DFT results

When ScCrO<sub>3</sub> in R3c ((0001)-layered antiferromagnetic order) is calculated with DFT-PBE, the largest spin moment on one atom is 2.637 μB and the energy relative to the ferromagnetic start is -11.94 meV per Cr atom. Experimentally, ScCrO3 (Pnma) has an ordered moment of 2.7 μB (for Cr, 1.5 K, neutron powder diffraction).
When B2 RuAl in Pm-3m (-0.75% biaxial strain parallel to (111)) is calculated with DFT-PBEsol, the lattice constant a is 2.966 Å, the density is 8.150 g/cm³, the mean distance to the nearest neighbour is 2.561 Å, the shortest distance from Al to its first shell of neighbours is 2.561 Å, the longest distance from Al to its first shell of neighbours is 2.590 Å and the strain normal to the (111) plane is 0.501 %. As measured, unstrained RuAl (Pm-3m) has a = 2.992 Å (diffraction). As measured, unstrained RuAl (CsCl type (B2), Pm-3m) has a density of 7.87 g/cm³ (theoretical density).
When MnIr<sub>3</sub> in P6<sub>3</sub>/mmc is calculated with DFT (r2SCAN) (remark: not the ground state), the density of states within about 0.2 eV of the Fermi level is 1.027 states/eV per atom, the spin polarisation near the Fermi level is 54.01 % and the largest spin moment on one atom is 3.032 μB.
When ReSSe in R3m is calculated with PBE+D3(BJ), the density of states within about 0.2 eV of the Fermi level is 0.709 states/eV per atom and the mean Fermi velocity is 3.434 10⁵ m/s.
We ran PET-OMat-S (machine-learned potential) on γ-WO<sub>3</sub> (+2% biaxial strain parallel to (001)) (remark: doubtful) and found that its volume is 14.8 Å³/atom. Experimentally, unstrained WO3 (P21/c) has a volume of 13.22 Å³/atom (diffraction).
We ran DFT (r2SCAN) on bcc Au and found that its volume is 17.6 Å³/atom. In the lab, Au (Fm-3m) shows a volume of 16.96 Å³/atom (diffraction).
We ran DFT-PBEsol on Ce2LaO3 in P-3m1 and found that its elastic constant C44 is 108.9 GPa, its Poisson's ratio (Hill average) is 0.273, its longitudinal speed of sound in a polycrystal is 5.628 km/s, its transverse speed of sound in a polycrystal is 3.147 km/s and its elastic Debye temperature is 419.4 K.
When Ba<sub>2</sub>TaSnO<sub>6</sub> in P4/mmm (-1.2% biaxial strain parallel to (100)) is calculated with DFT-PBEsol (remark: doubtful), the density of states within about 0.2 eV of the Fermi level is 0.124 states/eV per atom.
When CsCl-type CoSi in Pm-3m (on the lattice of CoAl) is calculated with DFT-PBE, the density of states within about 0.2 eV of the Fermi level is 0.789 states/eV per atom, the mean Fermi velocity is 2.607 10⁵ m/s, the spin polarisation near the Fermi level is -56.37 % and the largest spin moment on one atom is 0.695 μB.
We ran PW91 on Ni<sub>6</sub>AuCu<sub>2</sub>Sn<sub>3</sub> in P-3m1 (-1% biaxial strain parallel to (0001)) and found that its density of states within about 0.4 eV of the Fermi level is 0.534 states/eV per atom.
We ran DFT (LDA) on NaVSe<sub>2</sub> in R-3m (in the NaInSe<sub>2</sub> lattice) and found that its net moment is 0.50 μB/atom.
We ran DFT-PBEsol on K2NiF4-type Ba<sub>2</sub>ZrS<sub>4</sub> (-1% biaxial strain parallel to (001)) and found that its energy relative to the unstrained cell is 2.501 meV/atom and its mean in-plane stress, positive in tension is -1.453 GPa.
When Ru<sub>2</sub>PtCuAl<sub>2</sub> in P-4m2 is calculated with DFT-PBEsol, the density is 8.859 g/cm³, the mean distance to the nearest neighbour is 2.465 Å, the lattice constant a is 4.160 Å, the lattice constant c is 5.575 Å and the mean distance from the Ru site to its 10 nearest neighbours is 2.737 Å.
When In<sub>3</sub>Al<sub>2</sub>GaP<sub>3</sub>As<sub>3</sub> in Cm (-3% uniaxial deformation along [001]) is calculated with DFT-PBEsol, the longest distance from In to its first shell of neighbours is 2.607 Å and the mean transverse strain is 0.842 %.
We ran PBE+D3(BJ) on VSe<sub>2</sub> in P-3m1 and found that its density is 6.136 g/cm³, its mean distance to the nearest neighbour is 2.474 Å, its lattice constant a is 3.303 Å, its lattice constant c is 5.982 Å and its mean distance from the Se site to its 3 nearest neighbours is 2.474 Å. In experiments on VSe2 (P-3m1), a = 3.35, c = 6.12 Å (1T).
When Pb3HfTi2O9 in Cmmm (at 6 GPa) is calculated with DFT-PBEsol, the volume is 12.3 Å³/atom.
We ran SevenNet-l3i5 (machine-learned potential) on TlSe-type TlInS2 in I4/mcm (remark: without LO-TO splitting) and found that its top optical phonon is 304 cm-1.
We ran MACE-MPA-0 (machine-learned potential) on Lu<sub>2</sub>Si<sub>2</sub>O<sub>7</sub> in Fd-3m (remark: without LO-TO splitting) and found that its top optical phonon is 794 cm-1.
We ran optB86b-vdW on W<sub>3</sub>Mn<sub>3</sub>B<sub>4</sub> in Amm2 (+3% uniaxial deformation along [001]) and found that its calculated band gap is 0.00 eV.
When 6H-ZnS in P63mc (started as P63mc (form 2)) is calculated with SevenNet-l3i5+D3(BJ) (machine-learned potential), the volume is 19.5 Å³/atom. As measured, ZnS (4-layer polytype, P63mc) has a volume of 19.81 Å³/atom (diffraction).
We ran SCAN on ZnSnN<sub>2</sub> in R-3m (in the ZnGeN<sub>2</sub> lattice) and found that its calculated smallest direct gap is 1.798 eV.
When CdSnTe<sub>2</sub> in Cmmm (shear strain of +1.5% between the [010] and [001] directions) is calculated with DFT (LDA), the energy relative to the unstrained cell is 0.337 meV/atom and the shear stress is 0.255 GPa.
When Mn2SSe in P4mm (+0.5% biaxial strain in the (001) plane) is calculated with rVV10, the volume is 21.0 Å³/atom.
We ran PET-OMAD-S (machine-learned potential) on cubic LaAlO3 in Pm-3m (+2% biaxial strain in the (111) plane, other dimensions held) and found that its energy relative to the unstrained cell is 12.60 meV/atom and its mean in-plane stress, positive in tension is 8.936 GPa.